{"compound": "BaLa₂O₄", "space_group": "Fd3̄m", "system": "(100) face", "method": "r²SCAN", "γ_surf [J/m²]": 0.84}
{"compound": "TlMg₇RhSn₁₅O₄₀", "space_group": "Pm", "system": "(120) face", "method": "r²SCAN", "γ_surf [J/m²]": 0.89}
{"compound": "CdS", "space_group": "R-3", "method": "r²SCAN+rVV10", "enthalpy of formation [eV atom⁻¹]": -0.68, "experimental value": "CdS (wurtzite, P63mc): formation enthalpy -144.3 kJ/mol (298 K)"}
{"compound": "Sr₄Sb₆O₁₉", "space_group": "Pn3̄", "method": "r²SCAN", "remark": "with most of the surface rearranged", "elongation ratio of the Wulff shape": 1, "Wulff shape flatness": 1, "weighted surface energy of the Wulff shape [J/m²]": 1.22, "formation energy at a particle size of 5 nm [eV atom⁻¹]": -1.974, "Wulff shape sphericity Ψ": 0.97}
{"compound": "CsAgHfSe2S", "space_group": "Pnma", "method": "r²SCAN+rVV10", "density [g/cm^3]": 6.25, "decomposition energy ΔEd (compound minus competing phases) [meV per atom]": -21, "atomisation energy per atom [eV atom⁻¹]": 4.52}
{"compound": "LiMg₂Al₂PTe₄", "space_group": "C2", "method": "r²SCAN", "shear modulus [GPa]": 19, "E [GPa]": 49}
{"compound": "MgTaN2", "space_group": "R-3m", "system": "(10-14) surface, slab: large", "method": "RPBE", "Ead of Cl using RPBE [eV]": -1.55, "*OH adsorption energy ΔE from RPBE [eV]": -1.03, "E_ads(Cl) − E_ads(OH) (RPBE) [eV]": -0.52}
{"compound": "ZrTa₄H₂S", "space_group": "P4/nmm", "method": "r²SCAN", "V/N [Å3/atom]": 14.9}
{"compound": "MoSeCl", "space_group": "P-1", "method": "r²SCAN+rVV10", "bulk modulus B0 [GPa]": 42}
{"compound": "HfRu8Si7", "space_group": "Pm-3m", "system": "(110) surface, slab: large", "method": "RPBE", "Ead of C using RPBE [eV]": 2.42, "Ead of O using RPBE [eV]": -0.69, "RPBE adsorption energy of C relative to that of O [eV]": 3.11}
{"compound": "Sb2O3", "space_group": "Pccn", "method": "r²SCAN+rVV10", "computed Eg [eV]": 2.30, "experimental value": "optical gap 3.3 eV (orthorhombic)"}
{"compound": "Sn₄As₃", "space_group": "R3̄m", "method": "r²SCAN+rVV10", "density [g/cm^3]": 6.66, "decomposition energy ΔEd (compound minus competing phases) [meV per atom]": -7, "atomisation energy per atom [eV atom⁻¹]": 3.38, "N(EF) [per eV per atom]": 0.26}
{"compound": "scheelite HfGeO₄", "method": "r²SCAN0", "V/N [Å3/atom]": 10.2, "experimental value": "volume 10.34 Å³/atom (diffraction)"}
{"compound": "Fe₂O₃", "space_group": "C2/c", "method": "r²SCAN+U", "density [g/cm^3]": 4.85, "decomposition energy ΔEd (compound minus competing phases) [meV per atom]": 39, "experimental value": "Fe2O3 (hematite, R-3c): density 5.26 g/cm³ (from specific gravity)"}
{"compound": "Cu₄Ga₃OsTe₈", "space_group": "P4̄", "method": "r²SCAN", "maximum local moment m_max [μ_B]": 0.39, "saturation magnetization [T]": 0.00, "magnitude of the spin polarization at the Fermi level [%]": 0.00, "energetic preference for ferromagnetism over the lowest-lying alternative ordering [meV per magnetic atom]": -6}
{"compound": "FeRuGa₆", "space_group": "Cmmm", "system": "(110) face, non-spin-polarized", "method": "r²SCAN", "γ_surf [J/m²]": 1.59}
{"compound": "Y₂NiS", "space_group": "Cmcm", "method": "r²SCAN", "V/N [Å3/atom]": 20.9}
{"compound": "SrCu2ZnSe3", "space_group": "Pnma", "method": "r²SCAN", "bulk modulus B0 [GPa]": 52}
{"compound": "Sr₈Ti₇SiO₂₄", "space_group": "Pm3̄m", "system": "(100) face", "method": "r²SCAN", "γ_surf [J/m²]": 1.22}
{"compound": "Al₂SnS₄", "space_group": "I4", "method": "r²SCAN", "V/N [Å3/atom]": 23.6}
{"compound": "Sm₄Re₃Al₅", "space_group": "Amm2", "method": "r²SCAN", "enthalpy of formation [eV atom⁻¹]": -0.42}
{"compound": "TbErBr3", "space_group": "Pbam", "method": "r²SCAN+rVV10", "V/N [Å3/atom]": 34.0}
{"compound": "AlO(OH)", "space_group": "R3m", "method": "r²SCAN+rVV10", "enthalpy of formation [eV atom⁻¹]": -2.52, "experimental value": "AlO(OH) (boehmite, Cmcm): formation enthalpy -1000 kJ/mol (298 K)"}
{"compound": "Cs₂CdHfS₄", "space_group": "Fddd", "method": "r²SCAN+rVV10", "bulk modulus B0 [GPa]": 18}
{"compound": "RhIr₄", "space_group": "I4/m", "method": "GGA-PBEsol", "shear modulus [GPa]": 230, "E [GPa]": 572}
{"compound": "KSr₂ScCu₂Zn₂", "space_group": "P6̄m2", "method": "r²SCAN+rVV10", "bulk modulus B0 [GPa]": 22}
{"compound": "GaAl3O6", "space_group": "R3", "method": "r²SCAN", "density [g/cm^3]": 4.67, "decomposition energy ΔEd (compound minus competing phases) [meV per atom]": 10, "atomisation energy per atom [eV atom⁻¹]": 6.06}
{"compound": "PrAgSe₂", "space_group": "P2₁/c", "method": "r²SCAN", "density [g/cm^3]": 6.76, "decomposition energy ΔEd (compound minus competing phases) [meV per atom]": 0}
{"compound": "LiNiAlBr₆", "space_group": "P1̄", "method": "HSE", "computed direct band gap [eV]": 3.73, "computed energy gap including spin-orbit interaction [eV]": 3.12}
{"compound": "KNi₂AlO₆", "space_group": "P6₃/m", "method": "r²SCAN+U", "density [g/cm^3]": 3.58, "decomposition energy ΔEd (compound minus competing phases) [meV per atom]": -8}
{"compound": "Ru₂AlSi", "space_group": "P4/mmm", "system": "(110) face", "method": "r²SCAN", "γ_surf [J/m²]": 2.30}
{"compound": "Zn₁₉SnTe₂₀", "space_group": "I4̄", "method": "r²SCAN+rVV10", "V/N [Å3/atom]": 28.9}